DFT results

formula; space group; system; functional; remark; electron affinity [eV]; experiment
SrIn2SnO6; R-3; (11-20) slab, 5.5 Å film; DFT-r2SCAN; -; 4.04; -
Mg4NiO5; C2/m; (100) slab, 8.6 Å film; DFT-HSE06; -; 3.72; -
Na2InGaSe4; I-4; (100) slab, 6.7 Å film; BEEF-vdW; -; 4.28; -
Ge2Si5C; Cm; (010) slab, 7.3 Å film; DFT-r2SCAN; -; 4.44; -
Pt3TeS4Se; -; neutral V(S) defect (site 2 of 2) in a sheet, 36-atom cell; DFT-PBEsol; doubtful; 4.26; -
ordered Ga0.4Al0.6P; R3m; (11-20) slab, 7.7 Å film; DFT-r2SCAN; -; 4.21; -
ordered Mg0.2Zn0.8O; Immm; (010) slab, 4.3 Å film; HISS; -; 2.74; Mg0.2Zn0.8O (P63mc): electron affinity = 3.7 eV (film, UPS and UV-vis Tauc gap)
Cu2GeS3; Imm2; (100) slab, 5.6 Å film; DFT-PBEsol; -; 5.05; -